{"compound": "cubic MgO2", "method": "HSE", "calculated direct band gap [eV]": 6.48, "experimental value": "MgO2 (Pa-3): optical gap 4.41 eV (nanostructure, UV-Vis absorption)"}
{"compound": "Cu8B24S13", "space_group": "P1, triclinic", "method": "r2SCANh", "calculated direct band gap [eV]": 1.94, "ρ_calc [g/cm³]": 3.49}
{"compound": "thallium lutetium iodide Tl3LuI6", "space_group": "C2, monoclinic", "method": "HSE", "calculated direct band gap [eV]": 3.72}
{"compound": "lithium copper aluminum selenide LiCuAl2Se4", "space_group": "I-4, tetragonal", "method": "HSE", "calculated direct band gap [eV]": 3.05}
{"compound": "PbCl2-type CaCl2", "method": "r2SCAN+rVV10", "calculated direct band gap [eV]": 5.60, "experimental value": "CaCl2 (Pnnm): band gap 10.5 eV (single crystal, XPS and quantum yield)"}
{"compound": "rhombohedral FeF3", "space_group": "R-3c", "method": "PBE+U", "calculated direct band gap [eV]": 3.43}
{"compound": "MgB4C2N2", "space_group": "P2_12_12, orthorhombic", "method": "HSE", "calculated direct band gap [eV]": 2.70}
{"compound": "Ag3NiSeF3", "space_group": "P6_3, hexagonal", "method": "r²SCAN", "calculated direct band gap [eV]": 1.49}
{"compound": "Cs2BaPa2O7", "space_group": "I4/mmm", "method": "HSE", "calculated direct band gap [eV]": 4.89}
{"compound": "sodium silver selenide NaAgSe", "space_group": "F-43m, cubic", "method": "HSE", "calculated direct band gap [eV]": 1.07}
{"compound": "NaScW2O8", "space_group": "P2", "method": "r²SCAN", "calculated direct band gap [eV]": 3.83}
{"compound": "GeI2", "space_group": "Fd-3m", "method": "HSE", "calculated direct band gap [eV]": 3.01, "experimental value": "GeI2 (P-3m1): band gap 2.59 eV (optical measurement)"}
{"compound": "BaGa2GeSe6", "space_group": "P1", "method": "HSE", "calculated direct band gap [eV]": 2.88, "experimental value": "BaGa2GeSe6 (alloy, R3): band gap 2.22 eV"}
{"compound": "monoclinic Nd2O3", "method": "HSE", "remark": "4f levels left out", "calculated direct band gap [eV]": 5.28, "experimental value": "Nd2O3 (C-form, Ia-3): optical gap 4.0 eV (film, 298 K, UV absorption edge)"}
{"compound": "potassium iron fluoride KFe2F6", "space_group": "C2/m, monoclinic", "method": "r2SCAN+rVV10", "calculated direct band gap [eV]": 0.60}
{"compound": "potassium copper sulfide KCuS", "space_group": "P4/nmm, tetragonal", "method": "r²SCAN", "calculated direct band gap [eV]": 0.93}
{"compound": "hematite (Fe2O3)", "method": "r2SCANh", "calculated direct band gap [eV]": 2.88, "ρ_calc [g/cm³]": 5.32, "experimental value": "smallest direct gap 2.58 eV (corundum, photoelectrochemical spectral response), density 5.12 g/cm³ (hematite)"}
{"compound": "Li2AgSb", "space_group": "F-43m", "method": "HSE", "calculated direct band gap [eV]": 0.91}
{"compound": "potassium barium iron hydride KBaFeH7", "space_group": "P-42_1m, tetragonal", "system": "spin polarisation off", "method": "r²SCAN", "calculated direct band gap [eV]": 2.14}
{"compound": "CuB6S3", "space_group": "R-3, rhombohedral", "method": "HSE", "calculated direct band gap [eV]": 1.72}
{"compound": "cesium vanadium fluoride CsVF3", "space_group": "P6_3/mmc, hexagonal", "method": "HSE", "calculated direct band gap [eV]": 3.67, "ρ_calc [g/cm³]": 4.19}
{"compound": "Ag2PtBr6", "space_group": "R-3", "method": "HSE", "calculated direct band gap [eV]": 2.17}
{"compound": "RbNa2BO3", "space_group": "Pmmn", "method": "HSE", "calculated direct band gap [eV]": 3.36}
{"compound": "protactinium oxide Pa2O5", "space_group": "P6_3/mmc, hexagonal", "system": "spin polarisation off", "method": "r2SCAN+U", "calculated direct band gap [eV]": 3.36}